Calculations on NdMgZn₂ (Fm3̄m, no. 225) with DFT (PBE) yield a volume of 21 Å³ per atom.
With DFT (PBE), we obtain for Lu3CoAl3Si2 (P-62m) a volume of 18 Å³ per atom.
With r2SCAN+rVV10, we obtain for Cs₃CdI₅ (I4/mcm, no. 140) a volume of 47 Å³ per atom.
With r2SCAN meta-GGA, we obtain for Fe₆Ga₃As (P6̄m2, no. 187) a volume of 14 Å³ per atom.
With DFT (PBE), we obtain for Ce2TiB5 (Pmma) a volume of 12 Å³ per atom.
With HSEsol, we obtain for Cs₂NaAgBr₆ (I4/mmm, no. 139) a volume of 34 Å³ per atom.
Calculations on HfN₂ (P6₃/mmc, no. 194) with r2SCAN+D4 yield a volume of 13 Å³ per atom.
With r2SCAN meta-GGA, we obtain for LaFeCoSi₂ (I4̄m2, no. 119) a volume of 16 Å³ per atom.
With r2SCAN+rVV10, we obtain for WBe2C2 (P63/mmc) a volume of 8 Å³ per atom.
With DFT (PBE), we obtain for SiB₅C (C2/m, no. 12) a volume of 9 Å³ per atom.
Calculations on LaCdFe₂O₆ (Pmc2₁, no. 26) with r2SCAN+U yield a volume of 11 Å³ per atom.
Calculations on ZrCo6Ge6 (P6/mmm) with r2SCAN meta-GGA yield a volume of 13 Å³ per atom. As measured, it has a volume of 13.32 Å³/atom (diffraction).
With r2SCAN+rVV10, we obtain for LiCrSe2 (P-3m1) a volume of 18 Å³ per atom.
Calculations on HoGa₂ (P6/mmm, no. 191) with r2SCAN meta-GGA yield a volume of 20 Å³ per atom. In the lab, it shows a volume of 20.51 Å³/atom (diffraction).
With r2SCAN meta-GGA, we obtain for Eu2ScSbO6 (C2/m) a volume of 13 Å³ per atom.
With DFT (PBEsol), we obtain for InMoF₆ (Imma, no. 74) a volume of 21 Å³ per atom.
With r2SCAN meta-GGA, we obtain for AgInF₄ (I4₁/a, no. 88) a volume of 14 Å³ per atom.
Calculations on CrO₂ (C2/m, no. 12) with r2SCAN+U yield a volume of 10 Å³ per atom. As measured, CrO2 (P42/mnm) has a volume of 9.50 Å³/atom (diffraction).
Calculations on BaLa₂Ni₂O₆ (I4/mmm, no. 139) with r2SCAN+U yield a volume of 14 Å³ per atom.
With r2SCAN meta-GGA, we obtain for Fe₂VAl (Cmcm, no. 63) a volume of 11 Å³ per atom.
With r2SCAN meta-GGA, we obtain for Sm₂Co₉Ga₈ (R3̄m, no. 166) a volume of 14 Å³ per atom.
With DFT (PBE), we obtain for CaReB₄ (Cmmm, no. 65) a volume of 10 Å³ per atom.
With r2SCAN meta-GGA, we obtain for FeN (P4₂/mmc, no. 131) a volume of 10 Å³ per atom. Experiment gives FeN (F-43m) a volume of 9.99 Å³/atom (diffraction).
With DFT (PBE), we obtain for NbV₂ (Fd3̄m, no. 227) a volume of 15 Å³ per atom.
Calculations on RbAgBrCl₂ (I4/m, no. 87) with HSEsol yield a volume of 27 Å³ per atom.
With DFT (PBE), we obtain for Y₄PtGa₁₂ (Im3̄m, no. 229) a volume of 19 Å³ per atom.
Calculations on Lu₂CdSe₄ (Fd3̄m, no. 227) with r2SCAN+rVV10 yield a volume of 27 Å³ per atom.
Calculations on La₃SbSe₃ (Pnma, no. 62) with HSEsol yield a volume of 30 Å³ per atom.
With r2SCAN meta-GGA, we obtain for Li₆NiCl₈ (Fm3̄m, no. 225) a volume of 18 Å³ per atom.
With r2SCAN+rVV10, we obtain for RbI3 (Pa-3) a volume of 45 Å³ per atom.
With r2SCAN meta-GGA, we obtain for ordered W₀.₅Mo₀.₅CrRh₃ (P2₁/m, no. 11) a volume of 14 Å³ per atom.
Calculations on LaLuS₃ (Cmcm, no. 63) with DFT (PBE) yield a volume of 24 Å³ per atom.